Computed values

At the GGA-PBE level, Tm6Hf3V4Pt (space group P63/mmc, No. 194) shows a V/N of 22.6 Å³/atom.
At the GGA-PBEsol level, 3C-silicon carbide (space group F-43m, No. 216) (uniaxial strain ε = -2.4% along [001]) shows a V/N of 10.2 Å³/atom. When unstrained SiC (F-43m) is measured, the volume is 10.35 Å³/atom (diffraction).
According to GGA-PBE, alpha-zinc phosphide (space group P42/nmc, No. 137) (uniaxial strain ε = -3% along [110]) has a V/N of 18.7 Å³/atom. Experiment gives unstrained Zn3P2 (P42/nmc) a volume of 18.59 Å³/atom (diffraction).
According to GGA-PBEsol, GeSn2N4 (space group P21/m, No. 11) (uniaxial strain ε = +1.5% along [001]) has a V/N of 15.2 Å³/atom.
According to GFN1-xTB (tight binding), zinc-blende InAs (space group F-43m) (-1.5% uniaxial strain along [111]) has a V/N of 28.0 Å³/atom. Experimentally, unstrained InAs (F-43m) has a volume of 27.79 Å³/atom (diffraction).
According to PET-OMAD-S+D3(BJ) (machine-learned potential), 1T-tin diselenide has a V/N of 23.3 Å³/atom. Measurements on it find a volume of 25.64 Å³/atom (diffraction).
At the GGA-PBEsol level, ordered Mg0.25Zn0.75S0.75Se0.25 (space group R3m, No. 160) (uniaxial strain ε = +1.5% along [1-100]) shows a V/N of 20.9 Å³/atom.
At the r²SCAN level, TlGaSe2 (thallium gallium diselenide) (space group I4/mcm, No. 140) shows a V/N of 26.7 Å³/atom. As measured, it has a volume of 26.01 Å³/atom (diffraction).